{"compound": "C2CrMo2Nb", "space_group": "P3m1, no. 156", "method": "PET-OMat-S (machine-learned potential)", "lowest ω_opt(Γ) (< 0 if imaginary) [cm-1]": 72.46}
{"compound": "Y6InAlN8", "space_group": "C2/m", "method": "GGA-PBEsol", "lowest ω_opt(Γ) (< 0 if imaginary) [cm-1]": -28.96}
{"compound": "wurtzite InSb", "space_group": "P63mc", "system": "+2.4% uniaxial strain along [1-100], other dimensions held", "method": "GGA-PBE", "lowest ω_opt(Γ) (< 0 if imaginary) [cm-1]": 31.48}
{"compound": "wurtzite gallium(III) arsenide", "system": "+0.75% uniaxial strain along [0001]", "method": "bond-order (force field)", "lowest ω_opt(Γ) (< 0 if imaginary) [cm-1]": 93.55}
{"compound": "tetragonal barium titanium oxide", "space_group": "P4mm, no. 99", "method": "DFT-LDA", "lowest ω_opt(Γ) (< 0 if imaginary) [cm-1]": -90.15}
{"compound": "TaW", "space_group": "Cmmm, no. 65", "system": "+1.2% biaxial strain in the (001) plane", "method": "GGA-PBEsol", "lowest ω_opt(Γ) (< 0 if imaginary) [cm-1]": 143.8}
{"compound": "Mn2Te3Zn", "space_group": "P-3m1, no. 164", "method": "MACE-MPA-0 (machine-learned potential)", "lowest ω_opt(Γ) (< 0 if imaginary) [cm-1]": 43.00}
{"compound": "ordered Ga1.5Al1.5PN2", "space_group": "Cm, no. 8", "method": "PET-OMat-S (machine-learned potential)", "lowest ω_opt(Γ) (< 0 if imaginary) [cm-1]": 136.9}
{"compound": "MoSSe", "space_group": "P-6m2, no. 187", "system": "+6.75% shear strain between [11-20] and [1-100]", "method": "DFT-LDA", "lowest ω_opt(Γ) (< 0 if imaginary) [cm-1]": 30.27}
{"compound": "BiCu4LiO4", "space_group": "C2, no. 5", "method": "GGA-PBEsol", "lowest ω_opt(Γ) (< 0 if imaginary) [cm-1]": 55.91}
{"compound": "CKNO", "space_group": "R3m, no. 160", "method": "GGA-PBEsol", "lowest ω_opt(Γ) (< 0 if imaginary) [cm-1]": 116.0, "mean clamped-ion dielectric constant": 2.078, "long-wavelength index of refraction (isotropic average)": 1.442, "optical birefringence (extraordinary minus ordinary)": 0.232}
{"compound": "magnesium aluminum oxide (MgAl2O4)", "space_group": "Imma, no. 74", "system": "+2.4% biaxial strain in the (010) plane, other dimensions held", "method": "rigid-ion Morse (force field)", "lowest ω_opt(Γ) (< 0 if imaginary) [cm-1]": 187.5}
{"compound": "GeSi2", "space_group": "P3m1, no. 156", "method": "GFN1-xTB (tight binding)", "lowest ω_opt(Γ) (< 0 if imaginary) [cm-1]": 62.96}
{"compound": "ordered Sc0.6In0.4N", "space_group": "I4/mmm, no. 139", "system": "+1% biaxial strain in the (001) plane", "method": "r2SCAN+D3(BJ)", "lowest ω_opt(Γ) (< 0 if imaginary) [cm-1]": 111.4}
{"compound": "PdPt4Ni3", "space_group": "P4mm", "method": "PET-OMat-S (machine-learned potential)", "lowest ω_opt(Γ) (< 0 if imaginary) [cm-1]": 84.79}
{"compound": "AlNaO4Si", "space_group": "P63, no. 173", "method": "SevenNet-l3i5 (machine-learned potential)", "lowest ω_opt(Γ) (< 0 if imaginary) [cm-1]": -60.13}
{"compound": "ordered Ga0.5Al0.5N", "space_group": "C2/m, no. 12", "method": "GGA-PBEsol", "lowest ω_opt(Γ) (< 0 if imaginary) [cm-1]": 156.9, "mean clamped-ion dielectric constant": 6.508, "long-wavelength index of refraction (isotropic average)": 2.551, "experiment": "Ga0.5Al0.5N (alloy, P63mc): electronic permittivity = 4.4 (film, in the basal plane, infrared ellipsometry)"}
{"compound": "dimagnesium stannide (Mg2Sn)", "space_group": "Fm-3m, no. 225", "system": "on the lattice of Mg2Pb", "method": "GGA-PBE", "lowest ω_opt(Γ) (< 0 if imaginary) [cm-1]": 168.7}
{"compound": "ordered ZnSe0.75S0.25", "space_group": "Pm-3m, no. 221", "method": "CHGNet 0.3.0 (machine-learned potential)", "lowest ω_opt(Γ) (< 0 if imaginary) [cm-1]": -104.9}
{"compound": "wurtzite cadmium(II) selenide", "space_group": "P63mc, no. 186", "system": "+0.5% uniaxial strain along [0001]", "method": "PBEsol+D3(BJ)", "lowest ω_opt(Γ) (< 0 if imaginary) [cm-1]": 25.55}
{"compound": "NiPV", "space_group": "F-43m, no. 216", "method": "GGA-PBEsol", "lowest ω_opt(Γ) (< 0 if imaginary) [cm-1]": 264.4}
{"compound": "ordered Rb0.5Li0.5NbS3", "space_group": "R32, no. 155", "method": "MACE-MPA-0 (machine-learned potential)", "lowest ω_opt(Γ) (< 0 if imaginary) [cm-1]": -142.9}
{"compound": "PtS8Sn3", "space_group": "R-3m, no. 166", "system": "+1.6% biaxial strain in the (0001) plane", "method": "GGA-PBEsol", "lowest ω_opt(Γ) (< 0 if imaginary) [cm-1]": 65.06}
{"compound": "Ba2Co4O8Y", "space_group": "Cmmm, no. 65", "method": "MACE-MPA-0 (machine-learned potential)", "lowest ω_opt(Γ) (< 0 if imaginary) [cm-1]": -42.99}
{"compound": "O5SnW", "space_group": "Pmc21, no. 26", "system": "-1% uniaxial strain along [001]", "method": "r²SCAN", "lowest ω_opt(Γ) (< 0 if imaginary) [cm-1]": 38.52, "mean clamped-ion dielectric constant": 3.600, "long-wavelength index of refraction (isotropic average)": 1.897}
{"compound": "SnGeO4", "space_group": "Cmmm", "system": "+1% biaxial strain in the (001) plane", "method": "PET-MAD-S 1.6 (machine-learned potential)", "lowest ω_opt(Γ) (< 0 if imaginary) [cm-1]": 140.0}
{"compound": "ordered Hf0.5Zr0.25Ti0.25O2", "space_group": "C222, no. 21", "system": "+0.5% biaxial strain in the (001) plane", "method": "PET-MAD-S 1.6+D3(BJ) (machine-learned potential)", "lowest ω_opt(Γ) (< 0 if imaginary) [cm-1]": 91.25}
{"compound": "Hf2NbO8Ti", "space_group": "Pmmm, no. 47", "method": "SevenNet-0 (machine-learned potential)", "lowest ω_opt(Γ) (< 0 if imaginary) [cm-1]": -115.0}
{"compound": "orthorhombic dicalcium silicide", "method": "GGA-PBEsol", "lowest ω_opt(Γ) (< 0 if imaginary) [cm-1]": 95.39}
{"compound": "strontium titanium oxide (SrTiO3)", "space_group": "P4mm, no. 99", "system": "+0.8% biaxial strain in the (001) plane", "method": "MACE-MPA-0 (machine-learned potential)", "lowest ω_opt(Γ) (< 0 if imaginary) [cm-1]": -134.2}
{"compound": "C2Cr3Mn3Zn2", "space_group": "P4mm, no. 99", "method": "MACE-MPA-0 (machine-learned potential)", "lowest ω_opt(Γ) (< 0 if imaginary) [cm-1]": 95.23}
{"compound": "CuAu-ordered In0.5Ga0.5Sb", "method": "PW91", "lowest ω_opt(Γ) (< 0 if imaginary) [cm-1]": 42.93}